First-principles data

DFT-r2SCAN run on InGaPAs (space group I212121) finished: lattice parameter along the a axis = 5.790 Å, b = 5.794 Å, c = 11.49 Å
DFT-PBE run on MgO, slab cut parallel to the (10-10) plane, about 12 Å thick, with Zn for the outermost Mg finished: valence band maximum below the vacuum level = 5.74 eV
DFT-PBE run on chalcopyrite CuInSe2, (110) surface plane, 8.2 Å film finished: calculated E_g^dir = 0.709 eV; vs expt.: bulk CuInSe2 (chalcopyrite, I-42d): band gap = 1.04 eV (300 K)
DFT-PBE run on Sc2InAl2N5 (space group R3m), O incorporated on the N sublattice (site 1 of 5), 20% O finished: lattice parameter along the a axis = 3.090 Å, c = 38.65 Å, mean dopant–neighbour distance over the 6 closest atoms = 2.249 Å, change in average atomic volume = 0.401 %
rev-vdW-DF2 run on Sn2AsBr (space group Pmn21), freestanding sheet, 2 layers finished: mean nearest-neighbour (NN) spacing = 2.778 Å, vertical distance between the top and bottom atoms = 20.75 Å, average layer-to-layer distance = 11.51 Å
PBE0@PBE run on Ga2AlN3 (space group P3m1), (11-20) surface, 9.5 Å film finished: calculated E_gap = 3.85 eV; vs expt.: Ga2AlN3 (alloy, P63mc): band gap = 4.09 eV (film, photoluminescence peak)
optB88-vdW run on AgInTe2 (space group R-3m) finished: density of states within about 0.2 eV of the Fermi energy = 0.536 states/eV per atom, Fermi velocity averaged over the Fermi surface = 6.216 10⁵ m/s
DFT-PBEsol run on CoNiSi4 (space group P4/mmm), (101) surface plane, 12.3 Å film finished: surface energy = 1.56 J/m²
DFT-PBE run on TaSe2 (space group P63/mmc), Bi incorporated on the Ta sublattice, 1 in 8 (remark: doubtful: it includes the strain energy of another functional's geometry) finished: energy of substitution = 3.68 eV
DFT-HSE06 run on PbZnO2 (space group P4mm), freestanding sheet, 3 layers finished: calculated E_gap = 1.57 eV
DFT-PBE run on La2SO6 (space group C2/c), (001) surface plane, 16.1 Å film finished: mean nearest-neighbour (NN) spacing = 1.868 Å, film thickness measured between the outermost atomic centers = 14.64 Å, minimum nearest-neighbour distance = 1.478 Å
PBE+D3(BJ) run on BiSbTe3 (space group R3m), freestanding sheet, 3 layers finished: mean nearest-neighbour (NN) spacing = 3.058 Å, vertical distance between the top and bottom atoms = 27.64 Å, average layer-to-layer distance = 10.09 Å
SevenNet-0 (machine-learned potential) run on Y2BiO2 (space group I4/mmm) finished: formation energy per atom = -2.71 eV per atom
DFT-PBEsol run on SnGe3 (space group P63mc) finished: lattice parameter along the a axis = 4.168 Å, c = 13.67 Å
DFT-PBE run on Ca6N2SbAs (space group Fm-3m), neutral Ca interstitial, 30-atom cell, from the pure elements finished: ΔE_f = 3.83 eV
DFT (LDA) run on IrCo3 (space group P-6m2) finished: density of states within about 0.4 eV of the Fermi energy = 1.252 states/eV per atom, spin polarization near the Fermi level = -6.64 %, maximum spin magnetic moment on a single atom = 1.611 μ_B
DFT-PBEsol run on GaAlSb2 (space group Pmc21), (010) surface plane, 22.5 Å film finished: CBM depth below vacuum = 4.09 eV
DFT-PBEsol run on Sc4AlInN6 (space group Cmmm), (010) surface plane, 13.4 Å film (remark: doubtful: it includes the strain energy of another functional's geometry) finished: surface energy = 1.16 J/m²
DFT-PBE run on Ga3AsSb2 (space group P3m1) finished: lattice parameter along the a axis = 4.291 Å, c = 10.51 Å
optB88-vdW run on Zr2CN (space group R-3m), (11-20) surface plane, 4.9 Å film finished: density of states within about 0.2 eV of the Fermi energy = 0.436 states/eV per atom
DFT-PBEsol run on ZrPt (space group Cmcm), (001) surface plane, 8.5 Å film finished: density of states within about 0.2 eV of the Fermi energy = 0.780 states/eV per atom
DFT-PBE run on ilmenite-type MgSnO3 (space group R-3), (0001) surface plane, 13.9 Å film finished: valence band maximum below the vacuum level = 5.95 eV
HSE06@PBE run on CO2, slab cut parallel to the (0001) plane, about 8 Å thick, with Se for the outermost O finished: calculated E_g^dir = 2.988 eV
PBEsol+D3(BJ) run on Li2O (space group R-3m), N incorporated on the O sublattice, under +2% of biaxial strain in the (111) plane, 12.5% N finished: total spin magnetic moment of the cell = 1 μ_B, maximum spin magnetic moment on a single atom = 0.582 μ_B
DFT-r2SCAN run on Al5P4As (space group Imm2) finished: directionally averaged hole effective mass (harmonic mean) = 0.449 m_0
DFT-PBEsol run on Zn2SSe (space group R3m), (11-20) surface plane, 7.8 Å film finished: valence band maximum below the vacuum level = 5.86 eV
DFT-r2SCAN run on GaAl3Sb3As (space group Amm2) finished: ρ_calc = 4.416 g/cm^3, mean nearest-neighbour (NN) spacing = 2.576 Å, lattice parameter along the a axis = 4.287 Å, b = 8.565 Å, c = 12.10 Å, average bond length from As to its 4 closest atoms = 2.539 Å
DFT-PBE run on NaCuSe (space group Cmme), Cd incorporated on the Cu sublattice, under +0.8% of biaxial strain in the (110) plane, 1 in 8 finished: calculated energy separation between the highest filled and lowest empty states = 0.000 eV
DFT-PBEsol run on In2AlGaO6 (space group R3), neutral Al vacancy, 40-atom cell, from the pure elements finished: ΔE_f = 12.22 eV
r²SCAN+rVV10 run on PbSnS2 (space group Amm2), freestanding sheet, 3 layers finished: energy of cleavage = 0.65 J/m²
PET-OMat-S (machine-learned potential) run on YSc2In2N5 (space group I4mm) finished: V/N = 12.9 Å^3/atom
DFT-r2SCAN run on NaMgF3 (space group Pnma), (001) surface, 5.3 Å film finished: CBM depth below vacuum = 1.63 eV